Simulation summary

Calculations on the indium phosphide InP (at 6 gigapascals) with PW91 yield a computed smallest direct gap of 1.013 eV. Experimentally, InP (F-43m) at ambient pressure has a band gap of 1.34 eV (298 K).
Calculations on AlBN₂ (P-4m2, #115) with DFT-PBE yield a shear modulus (Hill average) of 177.6 GPa, a Young's modulus (Hill average) of 433.2 GPa, a highest zone-centre vibration of the computed cell of 927.1 cm⁻¹, a Poisson's ratio (Hill average) of 0.220, a longitudinal speed of sound in a polycrystal of 12.18 km/s and a transverse speed of sound in a polycrystal of 7.296 km/s.
Calculations on the magnesium zinc oxide Mg₃ZnO₄ (I4/mmm, #139) (biaxially strained by +3.6% in the (001) plane) with DFT-PBEsol yield a lattice constant a of 4.378 Å, a lattice constant c of 8.251 Å, a density of 4.248 g/cm³, a mean distance to the nearest neighbour of 2.059 Å, a shortest distance from O to its first shell of neighbours of 2.047 Å and a longest distance from O to its first shell of neighbours of 2.189 Å.
With DFT-r2SCAN, we obtain for Au₂AgSn intermetallic (P-6m2, #187) (remark: without LO-TO splitting) a highest zone-center phonon frequency of 146 cm-1.
With DFT-PBEsol, we obtain for alpha-cristobalite SiO₂ (remark: doubtful) a lattice constant c of 7.041 Å. Experiment gives SiO2 (P41212) a = 4.971, c = 6.918 Å (tetragonal).
With DFT-PBE, we obtain for the hafnium scandium nitride HfScN₂ (P4/nmm, #129) ((2,2) superlattice) a volume of 12 Å³/atom.
With HSE06@PBE, we obtain for K3P (Fm-3m) a computed smallest direct gap of 1.751 eV.
With DFT-PBE, we obtain for Li₂CN₂ (I4/mmm, #139) a volume of 12 Å³/atom. Experimentally, Li2CN2 (I4/mmm) has a volume of 11.78 Å³/atom (diffraction).
Calculations on fluorite-type AuGa₂ (+2.4% uniaxial deformation along [001]) with DFT-PBEsol yield a phonon-limited resistivity at 300 K of 10 μΩ cm. Measurements on unstrained AuGa2 (Fm-3m) find a resistivity of 12.9 μΩ cm (293 K, quoted from Jan and Pearson).
Calculations on the calcium oxide CaO (+0.8% uniaxial deformation along [111]) with rev-vdW-DF2 yield a volume of 14 Å³/atom. As measured, unstrained CaO (Fm-3m) has a volume of 13.92 Å³/atom (298 K, diffraction).
Calculations on SrPd intermetallic (Cmcm, #63) with DFT-PBEsol (remark: without LO-TO splitting) yield a highest zone-center phonon frequency of 153 cm-1.
Calculations on fluorite CdF₂ (Fm-3m, #225) (biaxially strained by +2.4% in the (001) plane) with DFT-PBEsol yield a computed smallest direct gap of 3.261 eV. When unstrained CdF2 (Fm-3m) is measured, the smallest direct gap is 8.4 eV.
With PET-MAD-S 1.6 (machine-learned potential), we obtain for the cadmium telluride CdTe (at 8 gigapascals) a volume of 30 Å³/atom. In experiments on CdTe (F-43m) at ambient pressure, the volume is 34.01 Å³/atom (diffraction).
With SevenNet-l3i5 (machine-learned potential), we obtain for AlB2-type YB₂ (P6/mmm, #191) a volume of 12 Å³/atom. Experiment gives it a volume of 11.98 Å³/atom (diffraction).
Calculations on Na₂ClF (P4/mmm, #123) with DFT-PBEsol (remark: doubtful: the cell and its end members may not have kept one structure) yield an energy of mixing from NaCl and NaF in the Fm-3m structure of 126.4 meV/atom.
With PBEsol on HSE06 bands with spin–orbit coupling, we obtain for the silver aluminum sulfide AgAlS₂ (P3m1, #156) (+0.75% uniaxial deformation along [0001]) an electron mobility at 300 K (mean over directions) of 56.86 cm²/(V s), an electron mobility at 300 K (along the stress) of 41.47 cm²/(V s), an electron mobility at 300 K (across the stress, on average) of 64.56 cm²/(V s), a hole mobility at 300 K (mean over directions) of 11.41 cm²/(V s), a hole mobility at 300 K (along the stress) of 9.076 cm²/(V s) and a hole mobility at 300 K (across the stress, on average) of 12.57 cm²/(V s).
Calculations on hcp Sc with r²SCAN+rVV10 yield a volume of 25 Å³/atom. Experiment gives it a volume of 24.81 Å³/atom (diffraction).
With MACE-MPA-0 (machine-learned potential), we obtain for Be (P6₃/mmc, #194) (biaxially strained by -0.75% in the (10-10) plane) an energy relative to the unstrained cell of 1.059 meV/atom and a mean in-plane stress, positive in tension of -2.966 GPa.
Calculations on rocksalt ZrC with MACE-MPA-0 (machine-learned potential) (remark: without LO-TO splitting) yield a highest zone-center phonon frequency of 359 cm-1. As measured, it has a zone-centre TO phonon of 13 THz (zone-centre optical mode, TO and LO not distinguished).
With DFT-PBE, we obtain for the tantalum vanadium carbide Ta₃VC₄ (Cmmm, #65) (fixed Ta₃NbC₄ cell) a density of states within about 0.2 eV of the Fermi level of 0.405 states/eV per atom.
Calculations on the magnesium zinc selenide Mg₃ZnSe₄ (Cm, #8) with DFT-PBEsol yield a density of 3.741 g/cm³, a mean distance to the nearest neighbour of 2.505 Å, a lattice constant a of 15.29 Å, a lattice constant b of 4.149 Å, a lattice constant c of 7.203 Å and a β of the conventional cell of 118.1 °.
With SevenNet-0 (machine-learned potential), we obtain for rhombohedral NaN₃ (remark: without LO-TO splitting) a highest zone-center phonon frequency of 2154 cm-1.
Calculations on zincblende AlP (F-43m, #216) (at 1.5 gigapascals) with GW (G0W0@PBEsol) yield a computed smallest direct gap of 4.254 eV. Experiment gives AlP (F-43m) at ambient pressure a smallest direct gap of 3.62 eV.
With DFT-PBE, we obtain for Ir₂CuAl intermetallic (P3m1, #156) a density of states within about 0.2 eV of the Fermi level of 0.874 states/eV per atom and a mean Fermi velocity of 2.689 10⁵ m/s.